Within DFT-r2SCAN, MnCoB (space group Fmmm) is found to have a shear modulus of 143 GPa and a Young's modulus of 346 GPa.

tetragonal silicon disulfide (space group I-42d) was studied in r2SCAN+rVV10, where its bulk modulus equals 33 GPa.

Eu3CdO (space group Pm-3m) was studied in DFT-r2SCAN, where its volume equals 26 Å³/atom.

Within r2SCAN+DMFT at 600 K, paramagnetic, Ruddlesden-Popper Sr3Mn2O7 is found to have a largest instantaneous local moment along one axis by DMFT of 3.09 μB, a paramagnet's largest lasting local moment along one axis by DMFT of 2.89 μB and a paramagnet's gap by DMFT of 2.0 eV.

Within G0W0 from HSE06, KPrSiS4 (space group P21) (remark: 4f levels left out) is found to have a least direct gap by G0W0 from HSE06 of 4.85 eV and an excess of the least direct gap over the band gap by G0W0 from HSE06 of 0.06 eV.

K4CdP2 (space group R-3m) was studied in DFT-r2SCAN, where its bulk modulus equals 18 GPa.

Within r2SCAN+rVV10, the Er5Ge3N(0001) surface (space group P63/mcm) is found to have a work function of 2.8 eV.

Within the RPA on a second structure type (on r2SCAN's orbitals), indium nitride (space group F-43m) is found to have a relative energy of the rock-salt form by the RPA of 136 meV per atom.

sodium silicide (space group C2/c) was studied in DFT-r2SCAN, where its bulk modulus equals 21 GPa. Experimentally, it has a bulk modulus of 24 GPa (powder, Murnaghan equation of state).

Within DFT-r2SCAN, YRhGa (space group Pnma) is found to have a net moment of 0.0 μB/atom.

Within DFT-r2SCAN, the Li4MgGe(10-11) surface (space group P-3m1) is found to have a work function of 2.9 eV.

Within DFT-r2SCAN, GdCoGa2 (space group Cmcm) (remark: the magnetic order is undecided) is found to have a net moment of 1.8 μB/atom.

C3H5NS2 (space group P-1) was studied in r2SCAN+rVV10, where its calculated band gap equals 3.0 eV.

Y2ScN3 (space group P-3m1) was studied in DFT-HSE06, where its calculated band gap equals 1.0 eV.

the marcasite-type OsAs2(010) surface was studied in DFT-r2SCAN, where its surface energy equals 1.6 J/m2.

MnNi6Zn (space group P4/mmm) (j: 0.2, double counting: fixed, bands: pbesol, kelvin: 600) was studied in PBEsol+DMFT at 600 K with J = 0.2 eV and a fixed double counting, paramagnetic, where its paramagnet's gap by DMFT equals 0.0 eV, its mass enhancement by DMFT equals 1.72, its electronic heat capacity coefficient γ by DMFT, per formula unit equals 58.8 mJ/(mol K²), its paramagnet's largest lasting local moment along one axis by DMFT equals 0.77 μB and its largest instantaneous local moment along one axis by DMFT equals 1.83 μB.

CaZrAs2 (space group R-3m) was studied in DFT-r2SCAN, where its energy of formation equals -1.4 eV/atom.

Within r2SCAN+rVV10, half-Heusler ScPtSb is found to have a calculated band gap of 0.8 eV.

SrW2O6 (space group C2/m) was studied in AFQMC on cohesion (with the RPA's size correction), where its cohesive energy by AFQMC equals 6.456 eV per atom and its share of the cohesive energy that comes from correlation equals 47 %.

the W2Mn3Si(20-23) surface (space group P63/mmc) was studied in DFT-r2SCAN, where its surface energy equals 2.9 J/m2.

V5Cr4Ru (space group P4/mmm) was studied in DFT-r2SCAN, where its volume equals 13 Å³/atom.

Within DFT-r2SCAN, YSc2O4 (space group Pm) is found to have a bulk modulus of 166 GPa.

Within diffusion Monte Carlo on cohesion (with LDA's fixed nodes, against r2SCAN), Ba3SrI8 (space group I4/mmm) is found to have a correction by diffusion Monte Carlo to the cohesive energy of 0.06 eV per atom.

Within DFT-r2SCAN, the (100) surface of Zr2CuGe4 (space group Amm2) is found to have a surface energy of 0.5 J/m2.